Calculated properties

MgTiCuZn (F-43m), at 5 GPa by r²SCAN => lattice constant a 6.131 Å, density 5.797 g/cm³, mean distance to the nearest neighbour 2.655 Å, shortest distance from Mg to its first shell of neighbours 2.655 Å, longest distance from Mg to its first shell of neighbours 2.655 Å, change in volume -4.347 %
Cs2PtCl2Br2 (Pmm2), -1% biaxial strain in the (001) plane by r²SCAN => lattice constant a 4.792 Å, lattice constant b 7.519 Å, lattice constant c 7.640 Å, density 4.173 g/cm³, mean distance to the nearest neighbour 2.708 Å, shortest distance from Cs to its first shell of neighbours 3.534 Å
trigonal Mg₂SeTe (P3m1, #156), external pressure of 3 GPa by r²SCAN => lattice constant a 4.302 Å, lattice constant c 6.986 Å, density 3.784 g/cm³, mean distance to the nearest neighbour 2.579 Å, shortest distance from Se to its first shell of neighbours 2.525 Å, longest distance from Se to its first shell of neighbours 2.573 Å
monoclinic Ga₃Al₂N₄P (Cm, #8), -2% biaxial strain parallel to (010) by r²SCAN => lattice constant a 10.64 Å, lattice constant b 3.323 Å, lattice constant c 7.885 Å, density 4.830 g/cm³, mean distance to the nearest neighbour 1.945 Å, shortest distance from P to its first shell of neighbours 2.224 Å
tetragonal V₃Cu₂ (I4/mmm, #139) by r²SCAN => lattice constant a 3.012 Å, lattice constant c 13.83 Å, density 7.411 g/cm³, mean distance to the nearest neighbour 2.516 Å
orthorhombic Cs₂SeS₂ (Cmc2₁, #36) by r²SCAN => lattice constant a 7.793 Å, lattice constant b 11.19 Å, lattice constant c 8.206 Å, density 3.796 g/cm³, mean distance to the nearest neighbour 2.757 Å, mean distance from Se to its 2 nearest neighbours 2.232 Å
trigonal WTiSi₃C₅ (P3m1, #156), -1.6% uniaxial deformation along [112̄0] by r²SCAN => lattice constant a 3.132 Å, lattice constant c 13.49 Å, density 5.512 g/cm³
tetragonal K₂MnCl₄Br₂ (I4/mmm, #139) by HSE06 => lattice constant a 7.101 Å, lattice constant c 10.12 Å, density 2.830 g/cm³, mean distance to the nearest neighbour 2.599 Å
cubic AlIn₃Te₄ (Pm3̄m, #221) by GGA-PBEsol => lattice constant a 6.074 Å, density 6.533 g/cm³, mean distance to the nearest neighbour 3.037 Å
tetragonal SrPtZn (P4/nmm, #129) by r²SCAN => lattice constant a 4.363 Å, lattice constant c 7.196 Å, density 8.438 g/cm³, mean distance to the nearest neighbour 2.815 Å
tetragonal Ta₂Se (P4/nmm, #129), +3% biaxial strain parallel to (001) by r2SCAN+D3(BJ) => lattice constant a 3.464 Å, lattice constant c 9.724 Å, density 12.54 g/cm³, mean distance to the nearest neighbour 2.731 Å, shortest distance from Se to its first shell of neighbours 2.712 Å, longest distance from Se to its first shell of neighbours 2.771 Å; vs experimental value: unstrained Ta2Se (P4/nmm): a = 3.375, c = 9.832 Å
rhombohedral BaMgAu₂ (R3̄m, #166) by r²SCAN => lattice constant a 4.718 Å, lattice constant c 16.79 Å, density 8.553 g/cm³, mean distance to the nearest neighbour 2.942 Å